{"formula": "tetragonal MgCs3H5", "sg": "#140", "xc": "G0W0 from HSE06", "minimum direct G0W0 band gap (HSE06 starting point) [eV]": 5.22, "Eg^dir − Eg (HSE06+G0W0) [eV]": 0.00}
{"formula": "SrPb2(PF6)F5", "sg": "P1", "xc": "HSE06", "computed smallest direct gap [eV]": 6.55}
{"formula": "ScMg3Cu4", "sg": "Im-3m", "xc": "r2SCAN", "heat of formation [eV atom⁻¹]": -0.06}
{"formula": "trigonal LaSrNaH6", "sg": "#143", "xc": "r2SCAN", "average volume per atom [Å3/atom]": 13.9}
{"formula": "BaCdBi2", "sg": "I4/mmm", "measured": "density 8.27 g/cm³ (SrZnBi2 type, single crystal, X-ray density, X-ray diffraction)", "xc": "r2SCAN+rVV10", "volumetric mass density [g cm⁻³]": 8.29, "E_compound − E_competing phases [meV per atom]": -16, "atomization energy per atom [eV atom⁻¹]": 2.83, "density of states at the Fermi energy [per eV per atom]": 0.16}
{"formula": "cubic Pb3CaSe4", "sg": "#221", "case": "compare: mixture", "xc": "RPBE", "V_RPBE [Å3/atom]": 30.40, "E_form (GGA-RPBE) [eV atom⁻¹]": -0.880}
{"formula": "MgCd2WO6", "sg": "R3", "xc": "HSEsol", "computed E_gap [eV]": 4.36}
{"formula": "monoclinic sodium hexafluoroindate", "sg": "#14", "xc": "PBE", "net spin moment [μB per atom]": 0.00}
{"formula": "cubic TlRh3", "sg": "#221", "xc": "r2SCAN", "volumetric mass density [g cm⁻³]": 13.71, "E_compound − E_competing phases [meV per atom]": 157, "atomization energy per atom [eV atom⁻¹]": 4.44, "density of states at the Fermi energy [per eV per atom]": 1.10}
{"formula": "monoclinic AuLiO2", "sg": "#12", "xc": "r2SCAN+rVV10", "heat of formation [eV atom⁻¹]": -0.96}
{"formula": "Co3Ti3SbTe3", "sg": "R3m", "case": "orbitals: Co Sb Te Ti", "xc": "r2SCAN+rVV10", "energy of exfoliation [meV/Å²]": 23.7, "Co s-projected share of the highest occupied states of the isolated monolayer [%]": 1, "Co d character at the valence band maximum of the free-standing monolayer [%]": 37, "Sb s-projected share of the highest occupied states of the isolated monolayer [%]": 0.0, "monolayer VBM Sb(p) fraction [%]": 0.0, "Te s-projected share of the highest occupied states of the isolated monolayer [%]": 1}
{"formula": "Zn3Fe3O8", "sg": "C2/m", "xc": "r2SCAN+U", "remark": "the magnetic order is undecided", "largest local moment [μ_B]": 3.98, "magnetization [T]": 0.00, "abs(P(EF)) [%]": 0.0, "energy of the lowest non-ferromagnetic order relative to the ferromagnetic state [meV per magnetic atom]": -3}
{"formula": "rhombohedral NiRa2PoO6", "sg": "#166", "xc": "r2SCAN+U", "average volume per atom [Å3/atom]": 15.4}
{"formula": "hexagonal Pt4EuB", "sg": "#191", "xc": "r2SCAN", "net spin moment [μB per atom]": 1.11}
{"formula": "trigonal Be4LiPSe3", "sg": "#156", "xc": "r2SCAN", "heat of formation [eV atom⁻¹]": -0.69}
{"formula": "TlMnO(OH)3", "sg": "P1", "xc": "r2SCAN+U+rVV10", "remark": "the magnetic order is undecided", "net spin moment [μB per atom]": 0.33}
{"formula": "hexagonal U3Bi2LuTe3", "sg": "#193", "xc": "r2SCAN+rVV10", "computed E_gap [eV]": 0.00}
{"formula": "rhombohedral Cr3AlO6", "sg": "#146", "xc": "PBE", "largest local moment [μ_B]": 2.35, "magnetization [T]": 0.37, "energy of the lowest non-ferromagnetic order relative to the ferromagnetic state [meV per magnetic atom]": -100}
{"formula": "Sr3FeMoO7", "sg": "I4mm", "xc": "r2SCAN+U", "largest local moment [μ_B]": 3.86, "magnetization [T]": 0.00, "energy of the lowest non-ferromagnetic order relative to the ferromagnetic state [meV per magnetic atom]": -184}
{"formula": "orthorhombic BeSrLi2F6", "sg": "#22", "xc": "HSE06", "computed E_gap [eV]": 9.25}
{"formula": "hexagonal FeBa3N3", "sg": "#176", "xc": "r2SCAN", "average volume per atom [Å3/atom]": 22.5}
{"formula": "CsSn2Cl5", "sg": "I4/mcm", "xc": "PBE", "heat of formation [eV atom⁻¹]": -1.34}
{"formula": "orthorhombic CuCs2Sb", "sg": "#67", "xc": "HSEsol", "average volume per atom [Å3/atom]": 39.8}
{"formula": "monoclinic niobium oxide dibromide", "sg": "#5", "xc": "r2SCAN+rVV10", "heat of formation [eV atom⁻¹]": -1.78}
{"formula": "rock-salt silver fluoride", "sg": "#225", "measured": "band gap 2.8 eV (4.8 K)", "xc": "PBE0", "computed E_gap [eV]": 2.21}
{"formula": "orthorhombic Cd2Sr", "sg": "#74", "xc": "r2SCAN", "volumetric mass density [g cm⁻³]": 5.98, "E_compound − E_competing phases [meV per atom]": -75, "density of states at the Fermi energy [per eV per atom]": 0.59}
{"formula": "orthorhombic Ni2TaP", "sg": "#62", "xc": "r2SCAN", "heat of formation [eV atom⁻¹]": -0.62}
{"formula": "TmAlF6", "sg": "Imma", "xc": "PBE", "average volume per atom [Å3/atom]": 19.0}
{"formula": "trigonal ZrLiSe2", "sg": "#164", "xc": "r2SCAN+rVV10", "average volume per atom [Å3/atom]": 19.9}
{"formula": "monoclinic KSbP2S6", "sg": "#4", "xc": "r2SCAN", "net spin moment [μB per atom]": 0.00}
{"formula": "orthorhombic GeV5O12", "sg": "#65", "case": "double counting: fixed, kelvin: 600", "xc": "PBEsol+DMFT at 600 K with a fixed double counting", "relative DMFT spectral weight of the magnetic ions at the poorer gap edge (taken as 0 for no gap or a gap set by a wide band) [%]": 0.0}
{"formula": "monoclinic TcNiF6", "sg": "#14", "xc": "r2SCAN+U", "volumetric mass density [g cm⁻³]": 4.38, "E_compound − E_competing phases [meV per atom]": 6}